PBEsol run on Lu-Pd-In compound Lu₂Pd₂In (space group P4/mbm), (100) slab, 7.6 Å film finished: work function = 3.45 eV
LDA run on hcp Pb (space group P63/mmc), (0001) surface, 5.8 Å film finished: work function = 3.97 eV; vs lab value: Pb (Fm-3m): work function 4.2 eV
LDA run on In(0001) slab (space group P6₃/mmc), 19.0 Å film finished: work function = 4.11 eV; vs lab value: In (tetragonal, In type, I4/mmm): work function 4.08 eV
PBE run on galena (PbS) (space group Fm3̄m), (110) slab, 10.6 Å film finished: work function = 4.25 eV; vs lab value: PbS (Fm-3m): work function 4.8 eV
PBEsol run on CsCl-type TiRu(110) slab, 12.9 Å film finished: work function = 4.56 eV
PW91 run on Sb2Te3, Bi substituting for Te (6-fold site) in a sheet, under -0.5% of biaxial strain in its plane, 8.33% Bi finished: work function = 4.52 eV
PBE run on HfSSe, neutral Se vacancy in a sheet, 36-atom cell (remark: doubtful) finished: work function = 4.82 eV
PBE+D3(BJ) run on ZrSnS₂Se₂ (space group Pm), 2D sheet, 2 layers (remark: doubtful) finished: work function = 5.98 eV
WC run on Pd(111) slab (space group Fm3̄m), 4.5 Å film finished: work function = 5.36 eV; vs lab value: work function 5.55 eV ((111) face)
PBEsol run on ordered Hf₀.₅Ti₀.₅N(110) slab (space group P4/mmm), 8.8 Å film finished: work function = 2.38 eV
PBE run on vacancy-ordered double perovskite Rb2WCl6 (space group Fm-3m), (111) surface, 22.7 Å film finished: work function = 3.74 eV
PBE run on TiWN₂ (titanium tungsten nitride) (space group P6̄m2), (112̄0) slab, 8.5 Å film finished: work function = 4.26 eV
PBEsol run on ordered Ta₀.₅Nb₀.₅P(100) slab (space group Imm2), 8.3 Å film finished: work function = 4.49 eV
r2SCAN run on ThRu₂Ge₂ (thorium ruthenium germanide) (space group I4/mmm), (100) slab, 6.4 Å film finished: work function = 4.14 eV
RPBE run on TiIrO₄ (titanium iridium oxide), (100) surface slab, about 10 Å thick ({110} on the underlying tetragonal axes), with Se for the outermost O finished: work function = 5.67 eV
PBE run on α-MnTe(101̄0) slab, 3.7 Å film (remark: not the ground state) finished: work function = 4.53 eV; vs lab value: MnTe (P63/mmc): work function 5.14 eV (film, UPS)
r2SCAN run on NiAuSn8 (space group C222), (010) surface, 11.6 Å film finished: work function = 4.21 eV
PBE+rVV10L run on TiSi2-type TiGe₂(100) slab, 3.7 Å film finished: work function = 4.06 eV
r2SCAN run on KSnAs (potassium tin arsenide) (space group P6₃mc), (101̄0) slab, 14.2 Å film (remark: doubtful: the cells may differ in a second way, such as a distortion that only some of them made, so their differences needn't come from the stated change) finished: work function = 3.40 eV
r2SCAN run on GaTaTe₄ (gallium tantalum telluride) (space group P2/m), 2D sheet, 2 layers finished: work function = 4.95 eV
PBEsol run on Cd-Pt compound CdPt₃ (space group Pm3̄m), (111) slab, 6.9 Å film finished: work function = 5.18 eV
PBEsol run on Fe2P-type Pt₂Ge(101̄0) slab, 5.9 Å film finished: work function = 5.11 eV
LDA run on MoReS₂Se₂ (space group Cm), 2D sheet, 1 layer (remark: doubtful) finished: work function = 4.87 eV
LDA run on Ga2Cu, (110) film, about 10 Å thick finished: work function = 4.63 eV